{"formula": "1T-SnS2", "xc": "DD-r²SCANH with spin-orbit coupling", "calculated electronic band gap [eV]": 2.43, "observed": "band gap = 2.2 eV (298 K, direct)"}
{"formula": "Ba3Ga3TaSi2O14", "sg": "P321", "xc": "r²SCAN", "mean atomic volume [Å³ per atom]": 14.3, "observed": "volume = 14.17 Å³/atom (298 K, diffraction)"}
{"formula": "Sr2HgN", "sg": "Cmcm", "case": "start: r²SCAN", "xc": "G0W0 from r²SCAN", "G0W0 electron lifetime at 2 eV [fs]": 4.9, "electron IMFP at 2 eV (G0W0) [nm]": 1.7, "G0W0 hole lifetime at 2 eV [fs]": 1.8, "G0W0 hole inelastic mean free path at 2 eV [nm]": 0.4, "electron IMFP at 5 eV (G0W0) [nm]": 0.69}
{"formula": "NiFeS4", "sg": "P21/c", "xc": "r²SCAN", "shear modulus G [GPa]": 101, "modulus of elasticity in tension [GPa]": 235}
{"formula": "ZnIn2SnO6", "sg": "R3", "xc": "r²SCAN", "crystallographic density Dx [g/cm³]": 7.02, "energy relative to competing phases [meV per atom]": 40, "E_coh [eV per atom]": 4.40}
{"formula": "L12 FePt3", "sg": "Pm-3m", "xc": "phonons alone in PBEsol, with the spins held in order, at 300 K", "electron mean free path due to electron-phonon scattering at 300 K [nm]": 5.5, "electron-phonon resistivity ρe-ph at T = 300 K [μΩ·cm]": 21.58}
{"formula": "CsSmO2", "sg": "P63/mmc", "xc": "r²SCAN", "mean atomic volume [Å³ per atom]": 19.5, "observed": "volume = 19.49 Å³/atom (diffraction)"}
{"formula": "HfTiSb", "sg": "I4/mmm", "xc": "r²SCAN, with independent particles", "imaginary part of the film's refractive index at 365 nm": 2.09, "365 nm refractive index (RI) of the film": 2.64}
{"formula": "Tl2Ti4O9", "sg": "C2/m", "xc": "r²SCAN, harmonic", "minimum optical phonon frequency at q = 0 (r2SCAN, imaginary given as negative) [cm-1]": -10, "r2SCAN frequency of the highest-lying Γ phonon before the LO-TO correction [cm-1]": 904, "lowest cell-doubling phonon frequency (r2SCAN, negative if imaginary) [cm-1]": -16, "frequency of the leading phonon instability in r²SCAN (negative, 0 if no mode is unstable) [cm-1]": -16, "maximum phonon energy ħω_max (r²SCAN) [cm-1]": 921}
{"formula": "SrYCuS3", "sg": "Pnma", "case": "(0 0 1) slab", "xc": "r²SCAN+rVV10", "surface formation energy [J/m2]": 0.88}
{"formula": "LiLa3Ti2O9", "sg": "P21/c", "xc": "r²SCANh", "εs": 52.2}
{"formula": "SrCa2AlN3", "sg": "P21/c", "xc": "a fit to the RPA's screening (on r²SCAN's bands)", "range-separation parameter [Å⁻¹]": 1.33}
{"formula": "BaMnP2O7", "sg": "P21/c", "xc": "r²SCAN+U", "mean atomic volume [Å³ per atom]": 14.1}
{"formula": "SrCaPb", "sg": "Pnma", "xc": "QSGW", "calculated electronic band gap [eV]": 0.73}
{"formula": "YNb2Al4", "sg": "I4/mmm", "xc": "r²SCAN, from the Fermi surface", "mean plasma frequency [eV]": 3.69}
{"formula": "Ba3SrNb2O9", "sg": "P63/m", "case": "(0001) slab", "xc": "r²SCAN", "surface formation energy [J/m2]": 0.85}
{"formula": "CsSH", "sg": "I4/m", "xc": "PBEsol, with the gap widened to HSE06's", "ion-clamped dielectric constant (Eg increased to the HSE06 value)": 3.3, "static relative permittivity εr with the bandgap opened to match HSE06": 9.4}
{"formula": "Sc3Se4", "sg": "C2/m", "xc": "r²SCAN+rVV10", "bulk modulus B [GPa]": 74}
{"formula": "Sc2InS4", "sg": "C2", "xc": "r²SCAN", "mean atomic volume [Å³ per atom]": 22.8}
{"formula": "AgBiOS", "sg": "P4/nmm", "xc": "r²SCAN+rVV10", "calculated electronic band gap [eV]": 0.89, "observed": "band gap = 1.5 eV (tetragonal ZrSiCuAs type, powder, diffuse reflectance UV-Vis)"}
{"formula": "Dy4GaS2", "sg": "Cmcm", "xc": "r²SCAN", "remark": "4f moments left out", "total magnetic moment per atom [μB per atom]": 0.00}
{"formula": "Y4Sb3Te", "sg": "Pmmm", "xc": "r²SCAN+rVV10", "width of the transparency window above the lowest plasmon [eV]": 0.00, "width of the photon-energy range with indefinite permittivity [eV]": 0.00, "chroma C*": 3, "L* colour parameter": 67, "color coordinate a*": -3, "yellowness (b*)": -1}
{"formula": "CaY4Si3O13", "sg": "P63", "case": "temperature: 300", "xc": "HSE", "largest eigenvalue of the κl tensor at 300 K (HSE06 + BTE) [W/mK]": 1.79, "κL,avg (300 K, isotopically pure, BTE, HSE06) [W/mK]": 1.55, "relative contribution of four-phonon processes to the scattering of heat-carrying modes at 300 K, from the Boltzmann transport equation with HSE06 [%]": 13.7, "phonon mean free path at 50% cumulative lattice thermal conductivity at 300 K (BTE, HSE06) [nm]": 5.2, "lattice thermal conductivity along the a axis at 300 K from the Boltzmann transport equation with HSE06 [W/mK]": 1.42, "BTE-calculated LTC along the b axis at 300 K using HSE06 [W/mK]": 1.42}
{"formula": "TiSnO4", "sg": "Cmmm", "xc": "strained cells' stresses (r²SCAN+U)", "longitudinal modulus CL as entered in AMSET [GPa]": 366}
{"formula": "ZnGa2GeN4", "sg": "Pmn21", "xc": "BSE on r²SCAN", "N K-edge linear dichroism [Mb]": 0.93, "E_CBM − E_peak for the first N K-edge XANES peak (BSE) [eV]": -2.0}
{"formula": "Hf3FeCo8", "sg": "R3m", "xc": "r²SCAN", "maximum magnetic moment on an individual atom [Bohr magnetons]": 3.13, "magnetization [T]": 0.95, "Fermi-level spin polarization magnitude [%]": 32, "energy by which FM order is favored over the best competing order [meV per magnetic atom]": 30}
{"formula": "PbSiO4", "sg": "I-4", "case": "(1 0 0) slab", "xc": "r²SCAN", "surface formation energy [J/m2]": 0.63}
{"formula": "La4Ti3O12", "sg": "R-3", "xc": "an optimally tuned hybrid with spin-orbit coupling", "calculated electronic band gap [eV]": 4.81, "observed": "band gap = 3.9 eV (powder, diffuse reflectance)"}
{"formula": "SrFeSbO5", "sg": "C2/c", "xc": "r²SCAN+U", "crystallographic density Dx [g/cm³]": 5.22, "energy relative to competing phases [meV per atom]": 18}
{"formula": "Cs2PdBi2", "sg": "Cmcm", "xc": "HSE", "enthalpy of formation [eV per atom]": -0.51}
{"formula": "Co3Al2Si3O12", "sg": "Ia-3d", "xc": "r²SCAN+U", "enthalpy of formation [eV per atom]": -2.64}
{"formula": "CaSn2O3", "sg": "Pnma", "case": "(010) surface", "xc": "r²SCAN+rVV10", "ionization potential [eV]": 5.07}